Crystal; Space group; Case; Functional; Theoretical bandgap [eV]; measured
Cd4SnSiO8; P2/m; at 3 GPa; LAK; 1.34; -
Ag2Al; Pmmn; -1% biaxial strain in the (001) plane; HSE06; 0.00; -
ZrTi3O8; Pm; -1.2% uniaxial strain along [010]; SG4; 2.65; -
Pt6Ag2Zn; Fmmm; -; HISS; 0.00; -
SrBi2O6; P-31m; at 7.5 GPa; PBEsol; 1.37; SrBi2O6 (P-31m) at ambient pressure: optical gap 2.0 eV (diffuse reflectance)
Mg3PN3; P63/mmc; at 3 GPa; HSE06; 0.00; -
CoPSe; P21/c; at 3 GPa; HSEsol; 0.85; -
Al2PbZrO6; R3; R3 order with 100% unlike pairs; MGGAC; 3.29; -
Sn3Te; P4/mmm; -; HSE06; 0.00; -
Cd3In; Pm-3m; +1.6% biaxial strain in the (001) plane; HSE06; 0.00; -
Ba2TlO3F; P4/nmm; -; HSE06; 1.16; -
CuMg3O4; R-3m; on the lattice of CdMg3O4; HSE06; 0.00; -
Ag2CdSiS3Te; Pm; -; r2SCAN0; 2.37; -
tungsten diphosphide; C2/m; +2.25% shear strain between [010] and [100]; PBEsol; 0.00; unstrained WP2 (Cmc21): band gap 0 eV (a metal, no gap)
NaGaCr2O8; C2/m; +2.4% biaxial strain in the (100) plane; HSE06; 3.66; -
Zr3TiO8; P-43m; at 2.5 GPa; GW (G0W0@PBEsol); 5.43; -
Mg2SnSiN4; I-42m; +1% uniaxial strain along [001], other dimensions held; DSH; 3.18; -
VSnS3Se; Ima2; -2% biaxial strain in the (001) plane; HSE06; 0.00; -
dicalcium germanide; Fm-3m; -; rSCAN; 0.76; -
AsOF; P21; -; HSE06+D3(BJ); 5.39; -
NbPtCu4; F-43m; +1.2% biaxial strain in the (001) plane; SG4; 0.00; -
Rb2KCu3Bi2; R-3m; -; PBEsol; 1.16; -
BaMg2LaCo; P4/mmm; -; PBEsol+DMFT; 0.00; -
Y6P3As2Bi; C2/m; on the lattice of La6P3As2Bi; BEEF-vdW; 0.00; -